r2SCAN run on Ca1 Zn2 (space group P6/mmm), -1% biaxial strain in the (0001) plane finished: DOS within ~0.2 eV of E_F = 0.626 states/eV per atom, mean Fermi velocity ⟨v_F⟩ = 6.522 10⁵ m/s, mean biaxial stress (tension positive) = -0.737 GPa
PBEsol run on Pb2HfSnO6 (space group I4/m), +1.6% biaxial strain in the (100) plane finished: mean atomic volume = 13.8 Å³ per atom
PET-OMat-S (machine-learned potential) run on Cl1 N1 Pd2 (space group P-4m2), on the lattice of Pt2NCl finished: B_0 = 94 GPa
PBEsol run on O6 Sn1 Sr2 Ti1 (space group I4/m), -1.5% biaxial strain in the (100) plane (remark: doubtful) finished: reciprocal of the direction-averaged inverse hole effective mass = 1.651 m₀
r2SCAN run on Te (space group Pm-3m), at 4.5 GPa finished: mean atomic volume = 30.2 Å³ per atom [experimental value: Te (P3121) at ambient pressure: volume 33.99 Å³/atom (diffraction)]
rev-vdW-DF2 run on O4 Pb1 Sn3 (space group Cm), at 2 GPa finished: mean atomic volume = 17.1 Å³ per atom
TPSS run on Zr2CSe MAX phase (space group P63/mmc) (remark: doubtful: it includes the strain energy of another functional's geometry) finished: ΔH_f = -1.38 eV/atom
PBE run on Al1 Ga2 In1 O6 (space group R3), +3% uniaxial strain along [1-100], other dimensions held (remark: doubtful) finished: reciprocal of the direction-averaged inverse hole effective mass = 1.628 m₀
LDA run on Sr2ZrSnO6 (space group P4/mmm) (remark: without LO-TO splitting) finished: highest optical phonon frequency at Γ = 835 cm^-1
PBEsol run on Mo1 O6 W1 (space group P4/nmm) finished: cell length a = 5.302 Å, length of lattice vector c = 7.936 Å, crystallographic density D_x = 5.593 g/cm³, mean nearest-neighbour (NN) spacing = 1.815 Å, minimum first-shell distance around O = 1.731 Å, longest center-to-vertex distance in the O coordination polyhedron = 1.902 Å
PBE run on Mo1 Ta1 (space group Cmmm), +0.8% biaxial strain in the (001) plane finished: longest center-to-vertex distance in the Mo coordination polyhedron = 2.863 Å, strain perpendicular to the (001) plane = -0.772 %
r2SCAN run on Ge2SiC (space group P3m1), at 12 GPa finished: cell length a = 3.546 Å, length of lattice vector c = 11.72 Å, crystallographic density D_x = 4.821 g/cm³, mean nearest-neighbour (NN) spacing = 2.071 Å, minimum first-shell distance around Ge = 1.914 Å, longest center-to-vertex distance in the Ge coordination polyhedron = 2.330 Å
PBEsol run on rock-salt AgCl finished: Poisson's ratio (Hill) = 0.434, speed of sound (longitudinal, polycrystalline) = 3.367 km s⁻¹, speed of sound (shear waves, polycrystal) = 1.150 km s⁻¹, Debye temperature Θ_D from the average sound velocity = 142.9 K [experimental value: Poisson's ratio 0.41 (cerargyrite), longitudinal speed of sound 3.114 km/s (rock salt, 295 K, Hill average of single-crystal elastic constants, ultrasonic pulse), transverse speed of sound 1.194 km/s (rock salt, 295 K, Hill average of single-crystal elastic constants, ultrasonic pulse), Debye temperature 180 K]
RPBE run on Al1 C1 Ga1 O1 (space group P3m1), at 10 GPa finished: mean atomic volume = 11.8 Å³ per atom
SevenNet-0 (machine-learned potential) run on O5 Ta2 (space group Cm), -1.6% uniaxial strain along [001] finished: strain energy E_s = 2.564 meV per atom, σ_uniaxial (tensile > 0) = -3.846 GPa
rSCAN run on N2 Ta1 V1 (space group Imm2) finished: theoretical bandgap = 0.00 eV
PBEsol run on Ni2AlFe (space group P4/mmm), +3% uniaxial strain along [001] finished: DOS within ~0.2 eV of E_F = 0.749 states/eV per atom, mean Fermi velocity ⟨v_F⟩ = 3.278 10⁵ m/s, DOS spin polarization near E_F = -49.80 %, largest local magnetic moment (spin contribution) = 2.804 μ_B
PBE run on H1 Li4 N1 (space group I41/a), +1% biaxial strain in the (100) plane finished: m_e* = 0.48 m₀
LDA run on olivine LiFeAsO4 (space group Pnma) (remark: not the ground state) finished: largest local magnetic moment (spin contribution) = 3.549 μ_B
PBEsol run on CaAl2Si2 (space group P-3m1), +1% biaxial strain in the (0001) plane finished: lowest optical-branch frequency at the BZ center (negative for an imaginary mode) = 118.3 cm^-1
SevenNet-0 (machine-learned potential) run on Ba2 O6 Sc1 Ta1 (space group P4/mmm) finished: lowest optical-branch frequency at the BZ center (negative for an imaginary mode) = 27.87 cm^-1
GFN1-xTB (tight binding) run on Mo2 S1 Se7 W2 (space group Cm), +1.5% biaxial strain in the (100) plane finished: m_e* = 0.99 m₀
mBJ run on olivine Mg2SiO4, -0.75% uniaxial strain along [100] finished: theoretical direct gap E_g,dir = 7.192 eV [experimental value: unstrained Mg2SiO4 (forsterite, Pnma): optical gap 7.5 eV (single crystal, onset of absorption, possibly excitonic, band gap may be higher, optical transmission)]
PBE run on Al1 O6 Sc1 Y2 (space group P4/mmm) (remark: doubtful) finished: reciprocal of the direction-averaged inverse hole effective mass = 0.736 m₀